Calculated properties

SnPbLa2O6 [R-3, No. 148], neutral O vacancy (V_O), 30-site supercell, all Δμ = 0 relative to the elemental phases; AM05 (remark: doubtful: it includes the strain energy of another functional's geometry); E_f: 4.0 eV
TaNbN2 [P-6m2], neutral N vacancy, 36-atom cell, from the pure elements; LDA; E_f: 5.4 eV
covellite CuS, (0001)-oriented surface, thickness t = 13.5 Å; PBEsol; E_surf: 0.7 J m-2
CsGeBr2Cl [Cm, No. 8], (010)-oriented surface, thickness t = 4.0 Å; HSE06@PBE; CBM depth below vacuum: 2.1 eV
GaInP2 [P3m1, No. 156]; PBE+D3(BJ); calculated widest DOS gap near the Fermi level EF: 0.718 eV; calculated E_LUMO − E_HOMO: 0.718 eV [experiment: GaInP2 (phase not stated): band gap 1.8 eV]
Hf3Zr2N5 [C2/m], neutral Hf-on-Zr antisite, 30-atom cell; PBE; average outward relaxation of the first-neighbor shell around the defect: -0.044 angstrom; maximum change in position of a host atom: 0.049 angstrom
Zr4N4Cl3I, two-dimensional structure; PBEsol (remark: doubtful); CBM depth below vacuum: 4.8 eV
Ga3InSe4 [Cm, No. 8], two-dimensional structure, 1L nanosheet; r²SCAN+D3(BJ); average electron effective mass: 0.18 mₑ
TaYO4 [P2_1, No. 4], (100)-oriented surface, thickness t = 15.3 Å; PBEsol; E_surf: 1.2 J m-2
CoYC2 [Amm2, No. 38], (010)-oriented surface, thickness t = 9.0 Å; r2SCAN; WF: 4.1 eV
SnZnSc2O6 [R3, No. 146], N replacing O (N_O) (site 2 of 2), x_N = 16.7%; PBE; total spin moment per cell: 1 μB; maximum site-projected spin moment: 0.600 μB
C1b PtMnSb, (110)-oriented surface, thickness t = 6.5 Å; PBE; calculated bandgap: 0.0 eV
MoSeTe [Cm, No. 8], two-dimensional structure, N = 2 layers; vdW-DF-C09 (remark: doubtful); CBM depth below vacuum: 4.3 eV
MnCaSi [P4/nmm, No. 129], neutral Si on the Mn site (Si_Mn), 24-site supercell, all Δμ = 0 relative to the elemental phases; MACE-MPA-0 (machine-learned potential) (remark: doubtful: it relaxed to a cell whose proportions differ from the given one's by over 8%); E_f: 0.6 eV
orthorhombic TiBaO3; HSE06; calculated widest DOS gap near the Fermi level EF: 3.846 eV; calculated E_LUMO − E_HOMO: 3.846 eV [experiment: TiBaO3 (P4mm): band gap 3.2 eV]
Al2CuCo [Pmn2_1, No. 31], (100)-oriented surface, thickness t = 4.1 Å; MACE-MPA-0 (machine-learned potential); E_surf: 1.3 J m-2